DFT results

Within PBEsol+D3(BJ), zinc-blende GaP [F-43m] is found to have a mean electronic relative permittivity of 10.43, a long-wavelength refractive index (mean over directions) of 3.230 and a birefringence (extraordinary less ordinary index) of 0.000. In the lab, GaP (F-43m) shows an electronic permittivity of 9.11 (zincblende, 300 K, derived from refractive index data) and a refractive index of 3.2 (298 K).
NaCl-type lanthanum monotelluride was studied in PBEsol, where its density of states within about 0.2 eV of the Fermi level equals 0.657 states/eV per atom, its mean Fermi velocity equals 6.828 10⁵ m/s, its shear modulus (Hill average) equals 22.95 GPa, its Young's modulus (Hill average) equals 61.40 GPa, its elastic constant C11 equals 162.2 GPa and its elastic constant C12 equals 13.34 GPa.
InZr2C MAX phase was studied in PET-OMat-S (machine-learned potential), where its volume equals 18.5 Å³ per atom.
SnC2O6 [C2] (+2.25% shear strain between [001] and [010]) was studied in HSE06@PBE, where its calculated smallest direct gap equals 5.194 eV.
ordered PtSi0.5Ge0.5 [No. 26] (ε_[100] = -0.75%, uniaxial) was studied in PBE, where its density of states within about 0.2 eV of the Fermi level equals 0.245 states/eV per atom, its energy relative to the unstrained cell equals 0.346 meV/atom and its uniaxial stress, positive in tension equals -0.878 GPa.
Within PBEsol, AlGaO3 [No. 8] is found to have a volume of 10.0 Å³ per atom.
Within PBE+U, CrPF [No. 187] (using the WPF cell parameters) is found to have a magnetic moment of 1.19 μB per atom.
ordered Si0.5Ge0.5 [No. 156] (ε_[1-100] = -1%, uniaxial) was studied in Tersoff (force field), where its lowest optical phonon at the zone centre (negative if imaginary) equals 81.47 cm⁻¹.
SnTiBa2O6 [No. 225] (under 8 GPa pressure) was studied in SevenNet-0 (machine-learned potential), where its volume equals 13.2 Å³ per atom.
Within CHGNet 0.3.0 (machine-learned potential), Cs2PbSnBr6 [P4/mmm] is found to have a volume of 42.7 Å³ per atom.
Within PET-MAD-S 1.6 (machine-learned potential), Ga3PAs2 [No. 44] is found to have a bulk modulus of 67 GPa.
In2Ti3Zr3C2 [No. 115] ((001) in-plane biaxial strain of +2.25%) was studied in PBEsol, where its density of states within about 0.2 eV of the Fermi level equals 0.708 states/eV per atom, its energy relative to the unstrained cell equals 16.33 meV/atom and its mean in-plane stress, positive in tension equals 6.622 GPa.
ZnSiN2 (zinc silicon nitride) [No. 160] was studied in PBEsol+D3 (remark: doubtful), where its electron effective mass equals 0.25 electron masses.
Within LDA, GaScBa2O4F2 [No. 139] ((110) in-plane biaxial strain of +0.5%) is found to have a volume of 13.1 Å³ per atom.
Within PBE, ordered GaP0.75As0.25 [No. 38] (using the Ga4P3Sb cell parameters) is found to have a mean distance to the nearest neighbour of 2.448 Å and a mean distance from the As site to its 4 nearest neighbours of 2.503 Å.
Within HSE06, Ag2Se (silver selenide) [No. 224] is found to have a calculated smallest direct gap of 2.668 eV. Experiment gives Ag2Se (P212121) a band gap of 0.2 eV (polycrystal).
AlCd3Au3As [No. 25] was studied in SevenNet-0 (machine-learned potential), where its formation energy equals -0.12 eV per atom.
Within PET-OMAD-S (machine-learned potential), Al3P2As [P3m1] (+1.5% uniaxial strain along [1-100]) is found to have a volume of 21.4 Å³ per atom.
Within PET-OMat-S (machine-learned potential), HfZrSi4 [F222] is found to have a volume of 16.5 Å³ per atom.
Within PBEsol, BaSr2Zr3O9 [P4/mmm] is found to have an electron effective mass of 0.49 electron masses.
Within LDA, In4ScYAs5N [P3m1] is found to have a calculated band gap of 0.00 eV.
SnGe2SiO8 [No. 44] was studied in MACE-MPA-0 (machine-learned potential), where its bulk modulus equals 211 GPa.
Within PBE, Al4RhNi2Co [No. 47] is found to have a density of states within about 0.4 eV of the Fermi level of 0.494 states/eV per atom.
GeSiCSn [No. 25] was studied in r2SCAN, where its longest distance from C to its first shell of neighbours equals 1.907 Å.
AuGa3 [Pm-3n] was studied in PET-OMat-S (machine-learned potential), where its lowest optical phonon at the zone centre (negative if imaginary) equals -37.67 cm⁻¹.
Within PBEsol, MnBi [Cmcm] is found to have a magnetic moment of 1.69 μB per atom. When MnBi (NiAs type, P63/mmc) is measured, the saturation moment per atom is 1.9 μB.
Within LAK, ZrNbSi4 [C2/m] is found to have a density of states within about 0.4 eV of the Fermi level of 0.355 states/eV per atom.
ordered Sc0.5In0.5N [No. 166] (ε_[0001] = +1.5%, uniaxial) was studied in PBE, where its lowest optical phonon at the zone centre (negative if imaginary) equals 116.5 cm⁻¹, its mean electronic relative permittivity equals 9.333, its long-wavelength refractive index (mean over directions) equals 3.055 and its birefringence (extraordinary less ordinary index) equals -0.023.
Within EAM (force field), NiPt2Co [No. 65] ((100) in-plane biaxial strain of +0.75%) (remark: not the ground state) is found to have an energy relative to the unstrained cell of 1.264 meV/atom and a mean in-plane stress, positive in tension of 2.123 GPa.
AlCoLa2O6 [No. 123] was studied in r2SCAN (remark: doubtful), where its density of states within about 0.2 eV of the Fermi level equals 0.173 states/eV per atom and its spin polarisation near the Fermi level equals 64.82 %.
Within PBE, RuTiO4 [No. 31] (ε_[001] = -0.75%, uniaxial) (remark: doubtful) is found to have a density of states within about 0.4 eV of the Fermi level of 0.429 states/eV per atom and a spin polarisation near the Fermi level of -12.31 %.
NbLaBa2O6 [No. 12] (ε_[001] = -1.5%, uniaxial) was studied in vdW-DF-cx, where its energy relative to the unstrained cell equals 1.843 meV/atom and its uniaxial stress, positive in tension equals -2.424 GPa.